Simulation summary

[HSE06] tetragonal Pb₂TiRuO₆ (space group No. 87), +1.6% [001] uniaxial strain: calculated energy band gap = 0.0 eV
[GGA-PBE] NbSi (space group Cmmm) (remark: without LO-TO splitting): maximum zone-center phonon frequency (no LO-TO splitting) = 396 cm⁻¹
[AM05] ThCr2Si2-type LaCo₂P₂, spins antiparallel between neighbouring (100) planes: V/N = 15 Å³ per atom
[HSE06] orthorhombic NbMoO₅ (space group No. 38): calculated energy band gap = 0.0 eV
[GGA-PBEsol] trigonal MgZnO₂ (space group No. 156), 17% unlike-species pairs, P3m1 ordering: V/N = 12 Å³ per atom
[MACE-MPA-0 (machine-learned potential)] rhombohedral PbSi₄CGe₄ (space group No. 160): V/N = 23 Å³ per atom
[r²SCAN] Pb3Sn2Se2Te3 (space group I4mm), +3% uniaxial strain along [110] (remark: doubtful: the k-points may have missed a band edge, or a crossing of bands): direction-averaged hole mass mh (harmonic mean) = 0.160 m0
[RPBE] cubic PtHg₄ (space group No. 229): ΔEf = 0.0 eV/atom [lab value: formation enthalpy -82 kJ/mol (quoted)]
[LAK] tetragonal In₃Ga₂P₅ (space group No. 119), +2.4% [100] uniaxial strain: electron effective mass m* = 0.11 m0
[rev-vdW-DF2] trigonal SnTiTe₄ (space group No. 164): calculated energy band gap = 0.0 eV
[GGA-PBE] monoclinic Ge₃SiO₈ (space group No. 12): energy relative to the P2/m ordering = -2.859 meV/atom
[mBJ] rhombohedral InAl₄N₅ (space group No. 166), -1.5% (0001) biaxial strain: calculated energy band gap = 4.1 eV [lab value: Al0.8In0.2N (alloy, P63mc): band gap 4.24 eV (film, along c, 300 K, spectroscopic ellipsometry)]
[r²SCAN] HfZrN2 (space group C2/m), -3.6% uniaxial strain along [010]: average DOS within approximately ±0.2 eV of the Fermi level = 0.292 states/eV per atom
[EAM (force field)] tetragonal Fe₂CoPd (space group No. 123), -3.6% [001] uniaxial strain: strain-induced change in total energy = -0.291 meV/atom, uniaxial tensile stress (negative in compression) = 0.480 GPa
[GGA-PBE] tetragonal Fe₂PtNi (space group No. 139): ΔEf = -0.2 eV/atom
[GGA-PBE] rhombohedral InAlSb₂ (space group No. 160), [112̄0]–[0001] shear strain: +2.25%: strain-induced change in total energy = 1.108 meV/atom, shearing stress (τ) = 0.471 GPa
[GGA-PBEsol] In₄TeSeS₂, isolated sheet: calculated energy band gap = 1.3 eV
[r²SCAN] Rb2Mn2FeO4 (space group C2/c): max. atomic spin moment ms = 4.370 Bohr magnetons
[PET-MAD-S 1.6 (machine-learned potential)] trigonal InF₃ (indium(III) fluoride) (space group No. 150): energy difference ΔE with respect to the R3̄c phase = 26.75 meV/atom
[MACE-MPA-0 (machine-learned potential)] orthorhombic Sr₂ZrGeO₆ (space group No. 38) (remark: doubtful: the cell is unstable against strain in DFT): K0 = 102 GPa
[PET-MAD-S 1.6 (machine-learned potential)] trigonal AgCu₂Sn (space group No. 156): ΔEf = 0.1 eV/atom
[WC] high quartz (silicon dioxide), +0.5% [0001] uniaxial strain: strain-induced change in total energy = 0.109 meV/atom, uniaxial tensile stress (negative in compression) = 0.510 GPa
[B3LYP] tetragonal RbKNb₂O₆ (space group No. 123), -1.6% [001] uniaxial strain: calculated energy band gap = 3.1 eV
[r²SCAN] SrCa3Cr4O12 (space group Pm): max. atomic spin moment ms = 1.950 Bohr magnetons
[GGA-PBEsol] monoclinic ScInN₂ (space group No. 8), -2.4% [100] uniaxial strain: V/N = 12 Å³ per atom
[GGA-PBE] cubic perovskite potassium niobium oxide: V/N = 13 Å³ per atom [lab value: KNbO3 (P4mm): volume 12.98 Å³/atom (diffraction)]
[SevenNet-l3i5 (machine-learned potential)] PbSnAs2 (space group R3m) (remark: doubtful: it includes the strain energy of another functional's geometry): ΔEf = 0.0 eV/atom
[GGA-PBEsol] trigonal CoAuCu (space group No. 156), under an applied pressure of 7.5 GPa: net magnetization = 0.0 μ_B/atom
[SevenNet-0 (machine-learned potential)] trigonal SrSnMoO₆ (space group No. 149) (remark: without LO-TO splitting): maximum zone-center phonon frequency (no LO-TO splitting) = 706 cm⁻¹
[rSCAN] MnBiGaTe4, sheet: average DOS within approximately ±0.2 eV of the Fermi level = 0.296 states/eV per atom, spin polarization near EF = 15.14 %, max. atomic spin moment ms = 4.138 Bohr magnetons
[GGA-PBE] tetragonal TiYAl₂O₆ (space group No. 123): average DOS within approximately ±0.2 eV of the Fermi level = 0.231 states/eV per atom, spin polarization near EF = 99.90 %, max. atomic spin moment ms = 0.954 Bohr magnetons
[GGA-PBE] tetragonal BaPbSn₂O₆ (space group No. 123), +0.5% [001] uniaxial strain: calculated energy band gap = 0.8 eV